Simulation summary

Formula; Space group; System; Theory; Remark; Result; measured
Cu2CdSnSSe3; No. 8; uniaxial strain ε = +2% along [010]; MACE-MPA-0 (machine-learned potential); -; softest optical mode frequency at q = 0 (negative if unstable) 51.12 cm-1; -
kesterite Cu2ZnSnSe4; -; at 1.5 GPa; evGW0@r²SCAN; -; calculated E_gap 0.29 eV; Cu2ZnSnSe4 (tetragonal (kesterite or stannite), I-4) at ambient pressure: band gap 0.93 eV (300 K, spectroscopic ellipsometry)
MgCa2F6; P-31m; -; r²SCAN; -; "softest optical mode frequency at q = 0 (negative if unstable) -75.81 cm-1; average ε_∞ 2.075; directionally averaged long-wavelength refractive index 1.440; refractive index difference n_e − n_o -0.040"; -
CaLa2Ir; No. 160; at 4 GPa; GGA-PBEsol; without LO-TO splitting; maximum zone-center phonon frequency (no LO-TO splitting) 157 cm-1; -